DFT results

formula	space group	system	functional	magnetic moment [μB/atom]	experiment
Na2RuBr6	R-3	-	r²SCAN+rVV10	0.22	-
tetrataenite (FeNi)	-	+3% [100] uniaxial strain	HSE06	2.07	unstrained Fe0.5Ni0.5 (alloy, Fm-3m): saturation moment per atom = 1.69 μB (experimental value quoted from Swartzendruber et al.)